Calculated properties

According to HSE06 hybrid DFT, ordered Zr2.5Ti0.5Si2 (space group P4/m, no. 83) has a cell volume per atom of 18.1 Å³ per atom.

According to HSE06 hybrid DFT, Rb2YH5 (space group I4mm, no. 107) has an electron effective mass m* of 1.68 m_0.

At the HSE06 hybrid DFT level, AlBN2 (space group P3m1, no. 156) (at 6 GPa) shows a calculated lowest direct band-gap energy E_dir of 6.790 eV.

At the HSE06 hybrid DFT level, Zr2Co2Sn (space group Cmmm, no. 65) (remark: doubtful: it relaxed to a cell whose proportions differ from the given one's by over 8%; without LO-TO splitting) shows a highest-frequency Γ mode without LO–TO splitting of 255 cm^-1.

According to HSE06 hybrid DFT, ordered Mg0.5Cd0.5S (space group P3m1, no. 156) (-2% uniaxial strain along [1-100]) has a calculated lowest direct band-gap energy E_dir of 2.808 eV.

At the DD-PBE0 level, YHSe2 (space group P2_1/m, no. 11) shows a calculated energy gap of 2.98 eV.

At the rev-vdW-DF2 level, 1T-SnSSe shows a calculated energy gap of 0.77 eV. When SnSSe (alloy, P-3m1) is measured, the band gap is 1.59 eV (nanostructure, diffuse reflectance).

According to PET-OMAD-S (machine-learned potential), AlBP2 (space group P3m1, no. 156) (+0.5% uniaxial strain along [1-100]) has an orientation-averaged phonon thermal conductivity at 300 K of 55.62 W/m·K, a lattice thermal conductivity perpendicular to the c axis at 300 K of 58.80 W/m·K, a lattice contribution to the c-axis thermal conductivity at 300 K of 49.24 W/m·K and an isotopically pure lattice thermal conductivity κ_pure at 300 K, averaged over x, y and z of 56.41 W/m·K.

According to HSE06+BSE, SiO2 (space group C222_1, no. 20) (+1.2% shear strain between [100] and [010]) has a binding energy Eb of the lowest-energy direct exciton of 1.292 eV and a RI at 589 nm (incl. excitons) of 1.542. Experimentally, unstrained SiO2 (quartz, P3121) has a refractive index of 1.54 (at 633 nm). Experimentally, unstrained SiO2 (α-quartz, P3121) has an exciton binding energy of 0.6 eV (single crystal, approximate, absorption edge minus first exciton peak).

At the r²SCAN+rVV10 level, ScZrNi2 (space group P4/mmm, no. 123) shows a DOS within ~0.2 eV of EF of 0.857 states/eV per atom and a Fermi velocity averaged over the Fermi surface of 4.224 10⁵ m/s.

At the r²SCAN-L level, ScS (space group P6_3/mmc, no. 194) shows a DOS within ~0.4 eV of EF of 0.631 states/eV per atom.

At the r2SCAN meta-GGA level, Lu2AlInO6 (space group P2_1/c, no. 14) shows an electron effective mass m* of 0.39 m_0.

According to PBEsol+DMFT, Mo2GaC (space group P6_3/mmc, no. 194) (on the lattice of Hf2GaC) has a largest local d moment surviving at long times in the paramagnet of 0.165 μ_B, a highest instantaneous on-site magnetic moment of the d electrons of 1.787 μ_B and a m*/m_band of 1.134.

At the WC level, TiAl2 (space group P2/m) shows a DOS within ~0.2 eV of EF of 0.574 states/eV per atom.

At the HSE06 hybrid DFT level, Pt3Cu2 (space group P-3m1) shows a wavenumber of the lowest-lying optical phonon at the Brillouin zone centre (negative if imaginary) of 36.30 cm^-1.

At the DFT (PBEsol) level, TlNbO3 (space group P4mm) (remark: doubtful: it relaxed to a cell whose proportions differ from the given one's by over 8%) shows a cell volume per atom of 15.6 Å³ per atom.